DFT results

* K2NiF4-type distrontium ruthenate, biaxially strained by +3% in the (100) plane: DFT-PBE (remark: doubtful) largest on-site spin moment 0.142 μ_B, total energy per atom referenced to zero strain 14.61 meV atom⁻¹
* hafnium oxide (HfO2) (P4_2/nmc, No. 137), biaxially strained by -2.4% in the (001) plane: DFT (LDA) average volume per atom 10.2 Å^3/atom; vs expt.: unstrained HfO2 (P21/c): volume 11.53 Å³/atom (diffraction)
* BiSbTe3 (P3m1, No. 156), at p = 1 GPa: DFT (LDA) (remark: doubtful: the gap is so narrow that the bands may be crossed or inverted) computed band gap 0.09 eV
* copper(I) bromide (CuBr), sheet: DFT-HSE06 computed band gap 3.21 eV
* HfTiSe2Te2 (P2/m, No. 10): DFT-PBEsol (remark: doubtful) N(E) within ~0.2 eV of EF 0.329 states/eV per atom
* rock-salt lithium bromide (Fm-3m, No. 225): PBE0@PBE computed lowest direct band-gap energy E_dir 7.072 eV; vs expt.: band gap 7.9 eV
* W3C (Pnma), -2.4% biaxial strain in the (010) plane: DFT-PBEsol average volume per atom 12.6 Å^3/atom
* MnCoNi4Al4 (P4mm, No. 99), biaxially strained by +2% in the (001) plane: DFT-PBE N(E) within ~0.2 eV of EF 0.532 states/eV per atom, electron spin polarization in an energy window around EF -2.81 %, largest on-site spin moment 3.274 μ_B, total energy per atom referenced to zero strain 5.337 meV atom⁻¹, mean in-plane stress (negative in compression) 3.253 GPa